First-principles data

crystal, space group, measured, method, result
GdBiO3 (gadolinium bismuth oxide), Pnma, "GdBiO3 (fluorite-type cubic, Fm-3m): band gap 2.25 eV (powder, UV-Vis diffuse reflectance)", DFT-HSE06, calculated minimum vertical gap between the valence and conduction bands 3.87 eV
(HI)(I2), P2_1/c, -, DFT-HSE06, calculated minimum vertical gap between the valence and conduction bands 2.35 eV
Cs2PaF7 (cesium protactinium fluoride), C2/c, -, DFT-HSE06, calculated minimum vertical gap between the valence and conduction bands 6.28 eV
Y2O3 (yttrium oxide), R-3c, Y2O3 (Ia-3): band gap 5.6 eV (approximate value), DFT-HSE06, calculated minimum vertical gap between the valence and conduction bands 6.16 eV
AgNbF6 (silver niobium fluoride), R-3, -, DFT-HSE06, calculated minimum vertical gap between the valence and conduction bands 4.43 eV
Sr3CaCl4F4, P4mm, -, DFT-HSE06, calculated minimum vertical gap between the valence and conduction bands 7.15 eV
Li2TeS3, P2_1/c, "band gap 1.95 eV (powder, diffuse reflectance)", DFT-HSE06, calculated minimum vertical gap between the valence and conduction bands 1.66 eV
Ba2Sc2O5, Ima2, -, r2SCANh, calculated minimum vertical gap between the valence and conduction bands 3.99 eV; density 5.05 g/cc; E_hull (compound itself excluded from the hull) 34 meV atom⁻¹